Simulation summary

Task: estimate the PET-OMat-S (machine-learned potential) result for the Au-Pd-Sn compound AuPdSn2 [No. 162] (at 6 GPa).
Answer: average volume per atom 20.8 Å3/atom

Q: What does GFN1-xTB (tight binding) give for ordered Ge0.625Si0.375 [No. 25] (+1.5% uniaxial strain along [100])?
A: The average volume per atom is 23.6 Å3/atom.

Q: What does TPSS give for B11 TiAg [No. 129] (-1.5% uniaxial strain along [100])?
A: The average volume per atom is 16.9 Å3/atom.
Measurements on unstrained TiAg (P4/mmm) find a volume of 17.17 Å³/atom (diffraction).

Q: What does PBE+D3(BJ) give for Ge2CO2 [No. 119] (-0.8% biaxial strain in the (001) plane)?
A: The average volume per atom is 12.1 Å3/atom.